Simulation summary

LDA run on MoTe2 (molybdenum(IV) telluride) (#187) (remark: doubtful: it includes the strain energy of another functional's geometry) finished: enthalpy of formation = -0.3 eV atom⁻¹; vs experiment: MoTe2 (P21/m): formation enthalpy -84 kJ/mol (powder, 298.15 K, quoted from O'Hare and Hope)
r2SCAN+SOC run on GaHfTiZn (#119) finished: density of electronic states g(E) within roughly 0.2 eV on either side of the Fermi level = 0.732 states/eV per atom, average Fermi velocity = 3.441 10⁵ m/s